According to DFT-HSE06, alpha-AlCe₃ has a magnetic moment of 1.05 μ_B/atom.
According to BLYP, Ce₆S₁₇Si₄ (P-1, No. 2) has a magnetic moment of 0.04 μ_B/atom.
At the PBE+D3 level, Ce₃Ga₃Ge₂O₁₀S₃ (P-62c, No. 190) shows a magnetic moment of 0.09 μ_B/atom.
At the HSE06+D3 level, MgCu2-type Fe₂Zr shows a magnetic moment of 1.31 μ_B/atom. In experiments on Fe2Zr (Fd-3m), the net moment is 1.15 μB/atom (at 4.2 K, from the saturation magnetisation, on a single crystal).
According to revPBE, EuSe2 (I4/mcm) has a magnetic moment of 2.33 μ_B/atom. When it is measured, the saturation moment per atom is 2.333 μB (tetragonal, single crystal, in a saturating field, 2 K, isothermal magnetisation).
According to DFT-HSE06, HfMo₂ (Fd-3m, No. 227) has a magnetic moment of 0.08 μ_B/atom.
According to vdW-DF-cx, Br₂Mn (P-3m1, No. 164) (remark: in its own antiferromagnetic order) has a magnetic moment of 0.00 μ_B/atom.
At the DFT-PBE level, CdCr₂Se₄ spinel shows a magnetic moment of 0.86 μ_B/atom. As measured, it has a saturation moment per atom of 0.857 μB (extrapolated to 0 K).
At the BEEF-vdW level, YbB6 (Pm-3m) shows a magnetic moment of 0.00 μ_B/atom.
At the B3LYP level, CrF₃ (R-3c, No. 167) (remark: in its own antiferromagnetic order) shows a magnetic moment of 0.00 μ_B/atom.
At the LAK level, Ni₅Pr (P6/mmm, No. 191) (remark: 4f moments left out) shows a magnetic moment of 0.38 μ_B/atom.
According to PBE0, MnB4 (P21/c) (remark: in its own antiferromagnetic order) has a magnetic moment of 0.00 μ_B/atom.
At the LAK level, tetragonal Si₂U (remark: in its own antiferromagnetic order) shows a magnetic moment of 0.00 μ_B/atom.
At the LAK level, CdCr₂S₄ thiospinel shows a magnetic moment of 0.86 μ_B/atom. Experimentally, it has a saturation moment per atom of 0.843 μB (spinel).
At the DFT (LDA) level, AlB2-type B₂Mn (remark: in its own antiferromagnetic order) shows a magnetic moment of 0.00 μ_B/atom. As measured, it has a saturation moment per atom of 0.0633 μB (AlB2 type).
At the r2SCAN+rVV10 level, ZnCr2O4 (Fd-3m) (remark: in its own antiferromagnetic order) shows a magnetic moment of 0.00 μ_B/atom.